Simulation summary

* In2Sb2S3Te3 (space group #160): rVV10 shear modulus (Hill average) 10.37 GPa, Young's modulus (Hill average) 28.42 GPa, elastic constant C11 66.46 GPa, elastic constant C12 39.91 GPa, elastic constant C13 22.19 GPa
* Cs4La4Bi4SeS (space group #65): r2SCAN density 5.330 g/cm³, mean distance to the nearest neighbour 3.249 Å, lattice constant a 8.042 Å, lattice constant b 19.60 Å, lattice constant c 8.042 Å, mean distance from S to its 4 nearest neighbours 2.803 Å
* Pt13Ag3 (space group P-6m2), neutral Pt vacancy (next to 2 Ag and 10 Pt), 48-atom cell: mBEEF density of states within about 0.4 eV of the Fermi level 1.030 states/eV per atom
* InAl3As3Sb (space group #156): PET-OMat-S (machine-learned potential) shear modulus (Hill average) 30.27 GPa, Young's modulus (Hill average) 76.83 GPa, elastic constant C11 97.82 GPa, elastic constant C12 37.56 GPa, elastic constant C13 28.54 GPa, elastic constant C33 114.2 GPa
* Ba4Cd4P4BrCl3 (space group R3m): rev-vdW-DF2 (remark: doubtful) hole mass (harmonic mean over directions) 0.347 m_e
* Ti4Ir3 (space group #148): PBEsol density of states within about 0.4 eV of the Fermi level 0.997 states/eV per atom
* ferroelectric lithium tantalate (space group #161), substitutional In on the Ta site, substitution level 1/8: r2SCAN lattice constant a 5.141 Å, lattice constant c 14.00 Å, mean distance from the doped site to its 6 nearest neighbours 2.121 Å, change in volume per atom 1.648 %
* La2NiAgZn (space group P21/m), (001) surface, 20.7 Å film: r2SCAN mean distance to the nearest neighbour 2.666 Å, distance between the film's outermost nuclei 18.91 Å, shortest distance between two atoms 2.400 Å
* YGa3Al2 (space group P-3m1), (11-20) surface, 6.8 Å film: r²SCAN+SOC (remark: doubtful) density of states within about 0.2 eV of the Fermi level 0.410 states/eV per atom
* Sc2Hf2Co3 (space group #166), (0001) face, 14.0-Å-thick slab: WC density of states within about 0.2 eV of the Fermi level 0.513 states/eV per atom
* Pt3NiAl5 (space group #156), (11-20) face, 4.1-Å-thick slab: r2SCAN mean distance to the nearest neighbour 2.418 Å, distance between the film's outermost nuclei 2.505 Å, shortest distance between two atoms 2.346 Å
* lutetium pyrosilicate (space group #14), (010) face, 10.6-Å-thick slab: HISS calculated smallest direct gap 6.527 eV [measured: bulk Lu2Si2O7 (C2/m): optical gap = 7.15 eV (10 K, exciton peak in synchrotron VUV luminescence excitation)]